DFT results

[DFT-LDA] orthorhombic YVO4 (yttrium orthovanadate) (Cmcm): volume = 14 Å³ per atom; vs expt.: YVO4 (I41/amd): volume = 13.28 Å³/atom (diffraction)
[r2SCAN meta-GGA] rhombohedral BaSb2Al2O7 (R32), +1.2% uniaxial deformation along [11-20]: energy relative to the unstrained cell = 0.736 meV/atom, uniaxial stress, positive in tension = 1.157 GPa
[DFT (PBEsol)] tetragonal Ti3Ru2Au (P4/mmm): bulk modulus = 198 GPa
[r2SCAN meta-GGA] tetragonal KTlH2I4 (I422) (remark: doubtful): electron effective mass = 0.40 electron masses
[rev-vdW-DF2] α-mercury sulfide, +3% (0001) biaxial strain: energy relative to the unstrained cell = 3.933 meV/atom, mean in-plane stress, positive in tension = 0.799 GPa
[DFT (PBEsol)] TiTa2CN2 (P3m1), on the lattice of TiW2CN2: calculated band gap = 0.0 eV
[PBEsol+D3(BJ)] B3 magnesium selenide, +0.75% (111) biaxial strain: energy relative to the unstrained cell = 0.629 meV/atom, mean in-plane stress, positive in tension = 0.620 GPa
[DFT (PBEsol)] orthorhombic ordered Ba0.5Ca0.5Au2Si2 (Cmmm): lowest optical phonon at the zone centre (negative if imaginary) = 37.75 cm⁻¹
[optB86b-vdW] cubic Rh7Co (Fm-3m) (remark: not the ground state): density of states within about 0.2 eV of the Fermi level = 1.395 states/eV per atom, spin polarisation near the Fermi level = 3.45 %, largest spin moment on one atom = 1.881 μB
[PET-MAD-S 1.6 (machine-learned potential)] rhombohedral CsNa2Sb (R-3m): formation energy = -0.5 eV per atom
[HSE06+D3(BJ)] trigonal LiSi (lithium monosilicide) (P3m1) (remark: doubtful: it includes the strain energy of another functional's geometry): formation energy = -0.1 eV per atom; vs expt.: LiSi (I41/a): formation enthalpy = -36.61 kJ/mol (powder, 298 K)
[DFT (PBEsol)] tetragonal Sr4ZnIn (P4/mmm), +2.4% uniaxial deformation along [001] (remark: without LO-TO splitting): highest zone-center phonon = 112 cm⁻¹
[r2SCAN meta-GGA] CSi3 (P3m1): calculated band gap = 0.0 eV
[DFT-LDA] trigonal BaZrSb2O8 (P-3m1): formation energy = -2.3 eV per atom
[LDA+U] cubic zinc selenide: volume = 21 Å³ per atom; vs expt.: volume = 22.55 Å³/atom (diffraction)
[DFT-LDA] rhombohedral Hf3Bi2 (R-3m): volume = 24 Å³ per atom
[DFT (PBEsol)] monoclinic TaCoRh (C2/m), -1% (001) biaxial strain: density of states within about 0.2 eV of the Fermi level = 0.748 states/eV per atom, energy relative to the unstrained cell = 3.877 meV/atom, mean in-plane stress, positive in tension = -4.703 GPa
[r2SCAN meta-GGA] monoclinic Na2YScTe4 (P2/m): formation energy = -1.5 eV per atom
[revTPSS] orthorhombic CaPd2As2P2 (Immm) (remark: doubtful: it includes the strain energy of another functional's geometry): formation energy = -0.4 eV per atom
[HSE06 hybrid DFT] Hf3WSe5Te3 (P3m1) (remark: doubtful: it includes the strain energy of another functional's geometry): formation energy = -1.0 eV per atom
[PET-MAD-S 1.6 (machine-learned potential)] GaAl3As3Bi (Pmm2): lowest optical phonon at the zone centre (negative if imaginary) = 55.91 cm⁻¹, mean lattice thermal conductivity at 300 K = 20.77 W/(m K), mean lattice thermal conductivity at 300 K with a single isotope of each element = 20.93 W/(m K)
[HSE06 hybrid DFT] LiNbO3-type zinc metatitanate, +0.8% uniaxial deformation along [1-100]: calculated band gap = 4.5 eV; vs expt.: unstrained ZnTiO3 (R-3): band gap = 3.1 eV
[r2SCAN meta-GGA] Mg2AuCu3 (R-3m): formation energy = -0.2 eV per atom
[DFT-LDA] Co2TaAl3 (Cmmm): density of states within about 0.2 eV of the Fermi level = 0.697 states/eV per atom
[DFT (PBEsol)] rhombohedral KNbO2 (R3m): volume = 13 Å³ per atom
[MS2] rhombohedral NaScPb2O6 (R3), -0.5% (10-10) biaxial strain: calculated smallest direct gap = 1.238 eV
[PET-OMat-S (machine-learned potential)] rhombohedral TiNb2Si2C5 (R3m): volume = 13 Å³ per atom
[DFT (PBEsol)] hexagonal Sc3GaN (P6_3/mmc) (remark: doubtful): resistivity from phonons at 300 K (in the basal plane) = 89.12 μΩ cm, resistivity from phonons at 300 K (along c) = 62.28 μΩ cm, electron-phonon coupling constant λ = 0.274, electrons' mean free path at 300 K = 3.407 nm
[DFT-LDA] hexagonal YNiAs (P6_3/mmc): lowest optical phonon at the zone centre (negative if imaginary) = 34.22 cm⁻¹
[DFT-LDA] monoclinic ordered KAl0.5In0.5O2 (P2/m): volume = 12 Å³ per atom
[AFQMC] orthorhombic ordered In0.25Al0.75As (Pmm2): cohesive energy = 3.701 eV/atom
[r2SCAN+rVV10] tetragonal ZnIn2SnP4 (I-42m): electron effective mass = 0.09 electron masses